Computed values

With SevenNet-l3i5 (machine-learned potential), we obtain for Ti₃V₃C₄Si₂ (space group P3m1) a VRH shear modulus G of 91.77 GPa, a polycrystalline Young's modulus (Hill) of 238.8 GPa, an elastic tensor component C11 of 311.7 GPa, an elastic tensor component C12 of 137.6 GPa, an elastic tensor component C13 of 144.7 GPa and an elastic tensor component C33 of 325.4 GPa.

With PET-MAD-S 1.6 (machine-learned potential), we obtain for GaAlP2 (space group Pmn21) a VRH shear modulus G of 48.72 GPa, a polycrystalline Young's modulus (Hill) of 121.7 GPa, a Poisson's ratio (Hill) of 0.249, a Vickers hardness (empirical model) of 7.357 GPa, a speed of sound (longitudinal, polycrystalline) of 6.723 km/s and a transverse wave speed cT in a polycrystalline solid of 3.888 km/s.

With PET-OMat-S (machine-learned potential), we obtain for zinc-blende InSb (space group F-43m) a VRH shear modulus G of 16.37 GPa, a polycrystalline Young's modulus (Hill) of 42.89 GPa, an elastic tensor component C11 of 50.18 GPa, an elastic tensor component C12 of 31.24 GPa, an elastic tensor component C44 of 23.62 GPa and a Poisson's ratio (Hill) of 0.310. In experiments on it, the shear modulus is 23 GPa (isotropic average), the Young's modulus is 61.9 GPa (zincblende, isotropic polycrystal average), the C11 is 67 GPa (zincblende, single crystal, 298 K, adiabatic), the C12 is 36.5 GPa (300 K), the C44 is 30.2 GPa (single crystal, 300 K) and the Poisson's ratio is 0.298 (isotropic average of measured elastic constants).

Calculations on AlCoO₃ (space group Pm3̄m) with SevenNet-l3i5 (machine-learned potential) yield a VRH shear modulus G of 47.82 GPa, a polycrystalline Young's modulus (Hill) of 133.5 GPa, an elastic tensor component C11 of 290.8 GPa, an elastic tensor component C12 of 175.3 GPa, an elastic tensor component C44 of 42.17 GPa and a Poisson's ratio (Hill) of 0.396.

Calculations on BeZn3S3Se (space group P3m1) with PET-OMat-S (machine-learned potential) yield a VRH shear modulus G of 35.03 GPa, a polycrystalline Young's modulus (Hill) of 89.71 GPa, an elastic tensor component C11 of 112.0 GPa, an elastic tensor component C12 of 47.08 GPa, an elastic tensor component C13 of 36.65 GPa and an elastic tensor component C33 of 150.2 GPa.

Calculations on SrPbRu₂O₆ (space group P4/mmm) with SevenNet-0 (machine-learned potential) yield a VRH shear modulus G of 39.31 GPa, a polycrystalline Young's modulus (Hill) of 108.8 GPa, an elastic tensor component C11 of 193.8 GPa, an elastic tensor component C12 of 140.7 GPa, an elastic tensor component C13 of 136.6 GPa and an elastic tensor component C33 of 186.6 GPa.

Calculations on Fe7Co (space group P2/m) with MACE-MPA-0 (machine-learned potential) yield a VRH shear modulus G of 99.48 GPa, a polycrystalline Young's modulus (Hill) of 258.2 GPa, a Poisson's ratio (Hill) of 0.297, a speed of sound (longitudinal, polycrystalline) of 6.612 km/s, a transverse wave speed cT in a polycrystalline solid of 3.550 km/s and a Debye temperature from elastic constants of 518.0 K.

With MACE-MPA-0+D3(BJ) (machine-learned potential), we obtain for ordered Sn₀.₅Si₀.₅O₂ (space group I4̄) (constrained to the GeSiO₄ lattice) a VRH shear modulus G of 5.47 GPa, a polycrystalline Young's modulus (Hill) of 15.26 GPa, an elastic tensor component C11 of 46.24 GPa, an elastic tensor component C12 of 3.37 GPa, an elastic tensor component C13 of 26.40 GPa and an elastic tensor component C33 of 28.95 GPa.

With DFT-PBE, we obtain for ordered CdS₀.₅Se₀.₅ (space group P3m1) a VRH shear modulus G of 15.75 GPa, a polycrystalline Young's modulus (Hill) of 42.57 GPa, an elastic tensor component C11 of 69.83 GPa, an elastic tensor component C12 of 39.21 GPa and an elastic tensor component C13 of 32.93 GPa.

With PET-OMat-S (machine-learned potential), we obtain for AgCuSnBi (space group P3m1) a VRH shear modulus G of 14.05 GPa, a polycrystalline Young's modulus (Hill) of 38.83 GPa, an elastic tensor component C11 of 76.00 GPa, an elastic tensor component C12 of 50.91 GPa, an elastic tensor component C13 of 42.11 GPa and an elastic tensor component C33 of 73.13 GPa.

With MACE-MPA-0 (machine-learned potential), we obtain for CaCd2PSb (space group P3m1) a VRH shear modulus G of 20.54 GPa, a polycrystalline Young's modulus (Hill) of 53.04 GPa, an elastic tensor component C11 of 73.10 GPa, an elastic tensor component C12 of 34.81 GPa, an elastic tensor component C13 of 24.89 GPa and an elastic tensor component C33 of 67.66 GPa.

Calculations on Li₂Pd₃SN₈ (space group R3̄m) with MACE-MPA-0 (machine-learned potential) yield a VRH shear modulus G of 29.76 GPa, a polycrystalline Young's modulus (Hill) of 80.89 GPa, an elastic tensor component C11 of 133.0 GPa, an elastic tensor component C12 of 81.31 GPa, an elastic tensor component C13 of 62.43 GPa and an elastic tensor component C33 of 184.4 GPa.

With DFT-PBE, we obtain for cubic perovskite ScRh₃B a VRH shear modulus G of 98.62 GPa, a polycrystalline Young's modulus (Hill) of 253.7 GPa, an elastic tensor component C11 of 390.5 GPa, an elastic tensor component C12 of 101.7 GPa, an elastic tensor component C44 of 76.07 GPa and a Poisson's ratio (Hill) of 0.286.

With DFT (LDA), we obtain for SnGe₂Te₃ (space group P3m1) a VRH shear modulus G of 30.74 GPa, a polycrystalline Young's modulus (Hill) of 74.24 GPa, an elastic tensor component C11 of 99.92 GPa, an elastic tensor component C12 of 19.76 GPa and an elastic tensor component C13 of 26.24 GPa.

Calculations on Cd₂GeSiO₆ (space group R3) with MACE-MPA-0 (machine-learned potential) yield a VRH shear modulus G of 54.58 GPa, a polycrystalline Young's modulus (Hill) of 146.2 GPa, an elastic tensor component C11 of 304.6 GPa, an elastic tensor component C12 of 131.1 GPa, an elastic tensor component C13 of 73.33 GPa and an elastic tensor component C33 of 231.7 GPa.

Calculations on CuHfN₂ (space group P3m1) with PET-MAD-S 1.6 (machine-learned potential) yield a VRH shear modulus G of 69.38 GPa, a polycrystalline Young's modulus (Hill) of 187.4 GPa, an elastic tensor component C11 of 359.2 GPa, an elastic tensor component C12 of 131.9 GPa, an elastic tensor component C13 of 130.1 GPa and an elastic tensor component C33 of 376.6 GPa.

With MACE-MPA-0 (machine-learned potential), we obtain for Zn₄Bi₃Sb (space group P6̄m2) a VRH shear modulus G of 8.85 GPa, a polycrystalline Young's modulus (Hill) of 25.07 GPa, an elastic tensor component C11 of 56.29 GPa, an elastic tensor component C12 of 45.71 GPa, an elastic tensor component C13 of 45.04 GPa and an elastic tensor component C33 of 67.24 GPa.

Calculations on CrMoC₂ (space group R3̄m) with PET-OMat-S (machine-learned potential) yield a VRH shear modulus G of 135.2 GPa, a polycrystalline Young's modulus (Hill) of 344.0 GPa, an elastic tensor component C11 of 436.8 GPa, an elastic tensor component C12 of 151.6 GPa, an elastic tensor component C13 of 180.6 GPa and an elastic tensor component C33 of 371.2 GPa.

Calculations on W₂MoSi₆ (space group C2/m) with MACE-MPA-0 (machine-learned potential) yield a VRH shear modulus G of 192.8 GPa, a polycrystalline Young's modulus (Hill) of 473.3 GPa, a Poisson's ratio (Hill) of 0.227, a speed of sound (longitudinal, polycrystalline) of 7.960 km/s, a transverse wave speed cT in a polycrystalline solid of 4.729 km/s and a Debye temperature from elastic constants of 654.3 K.

Calculations on ordered AlTe₀.₅S₀.₅ (space group R3̄m) with PET-OMat-S (machine-learned potential) yield a VRH shear modulus G of 24.76 GPa, a polycrystalline Young's modulus (Hill) of 64.36 GPa, an elastic tensor component C11 of 91.79 GPa, an elastic tensor component C12 of 39.35 GPa, an elastic tensor component C13 of 38.90 GPa and an elastic tensor component C33 of 68.63 GPa.

With MACE-MPA-0 (machine-learned potential), we obtain for HfZrGe₂O₈ (space group C222) a VRH shear modulus G of 58.41 GPa, a polycrystalline Young's modulus (Hill) of 156.9 GPa, a Poisson's ratio (Hill) of 0.343, a speed of sound (longitudinal, polycrystalline) of 6.456 km/s, a transverse wave speed cT in a polycrystalline solid of 3.153 km/s and a Debye temperature from elastic constants of 450.9 K.

With PET-OMat-S (machine-learned potential), we obtain for In₄Al₄N₅P₃ (space group Pm) a VRH shear modulus G of 52.52 GPa and a polycrystalline Young's modulus (Hill) of 135.1 GPa.

Calculations on YSc₂InN₄ (space group Pmm2) with PET-OMAD-S (machine-learned potential) yield a VRH shear modulus G of 117.1 GPa, a polycrystalline Young's modulus (Hill) of 288.9 GPa, a Poisson's ratio (Hill) of 0.233, a speed of sound (longitudinal, polycrystalline) of 7.554 km/s, a transverse wave speed cT in a polycrystalline solid of 4.456 km/s and a Debye temperature from elastic constants of 636.7 K.

With DFT-PBE, we obtain for sodium lanthanum titanate (space group P4/mmm) a VRH shear modulus G of 92.40 GPa, a polycrystalline Young's modulus (Hill) of 236.2 GPa, an elastic tensor component C11 of 316.9 GPa, an elastic tensor component C12 of 87.34 GPa and an elastic tensor component C13 of 119.7 GPa.

With MACE-MPA-0 (machine-learned potential), we obtain for Bi2InGaO6 (space group R3) a VRH shear modulus G of 41.85 GPa, a polycrystalline Young's modulus (Hill) of 113.4 GPa, an elastic tensor component C11 of 217.5 GPa, an elastic tensor component C12 of 123.8 GPa, an elastic tensor component C13 of 95.56 GPa and an elastic tensor component C33 of 147.1 GPa.

With DFT-PBE, we obtain for B1 aluminum nitride a VRH shear modulus G of 215.2 GPa, a polycrystalline Young's modulus (Hill) of 502.5 GPa, an elastic tensor component C11 of 422.6 GPa, an elastic tensor component C12 of 166.6 GPa and an elastic tensor component C44 of 304.8 GPa. When AlN (P63mc) is measured, the shear modulus is 137 GPa (ceramic, 298 K, hot-pressed) and the Young's modulus is 308 GPa (298 K).

Calculations on BiAlO₃ (space group R3c) (at p = 5 GPa) with DFT-PBEsol yield a VRH shear modulus G of 93.07 GPa, a polycrystalline Young's modulus (Hill) of 235.4 GPa, an elastic tensor component C11 of 341.6 GPa, an elastic tensor component C12 of 141.8 GPa and an elastic tensor component C13 of 74.10 GPa.

With PET-OMat-S (machine-learned potential), we obtain for YSc₄N₅ (space group I4/mmm) a VRH shear modulus G of 140.3 GPa, a polycrystalline Young's modulus (Hill) of 334.6 GPa, an elastic tensor component C11 of 372.6 GPa, an elastic tensor component C12 of 76.40 GPa, an elastic tensor component C13 of 93.47 GPa and an elastic tensor component C33 of 362.2 GPa.

Calculations on ordered Ge₁.₅Si₁.₅N₄ (space group R3) with PET-OMat-S (machine-learned potential) yield a VRH shear modulus G of 122.3 GPa, a polycrystalline Young's modulus (Hill) of 308.9 GPa, an elastic tensor component C11 of 405.4 GPa, an elastic tensor component C12 of 133.4 GPa, an elastic tensor component C13 of 108.2 GPa and an elastic tensor component C33 of 440.6 GPa.

With DFT-PBE, we obtain for rubidium iodide (space group P6₃/mmc) (at 1 GPa, starting from the P63/mmc structure) a VRH shear modulus G of 4.99 GPa, a polycrystalline Young's modulus (Hill) of 13.39 GPa, an elastic tensor component C11 of 17.00 GPa, an elastic tensor component C12 of 12.11 GPa and an elastic tensor component C13 of 11.22 GPa. As measured, RbI (Fm-3m) at ambient pressure has a Young's modulus of 13 GPa (polycrystal, 298 K). As measured, RbI (NaCl structure, Fm-3m) at ambient pressure has a shear modulus of 5.03 GPa (polycrystal, 298 K, Voigt-Reuss-Hill average of single-crystal constants, from single-crystal elastic constants).

With PET-OMat-S+D3(BJ) (machine-learned potential), we obtain for indium monotelluride (space group P6₃/mmc) (constrained to the InSe lattice) a VRH shear modulus G of 12.46 GPa, a polycrystalline Young's modulus (Hill) of 34.84 GPa, an elastic tensor component C11 of 74.69 GPa, an elastic tensor component C12 of 44.07 GPa, an elastic tensor component C13 of 40.65 GPa and an elastic tensor component C33 of 123.5 GPa.

With LAK, we obtain for LiBaH3 (space group Pm-3m) a VRH shear modulus G of 39.42 GPa, a polycrystalline Young's modulus (Hill) of 88.89 GPa, an elastic tensor component C11 of 87.30 GPa, an elastic tensor component C12 of 16.01 GPa and an elastic tensor component C44 of 42.16 GPa.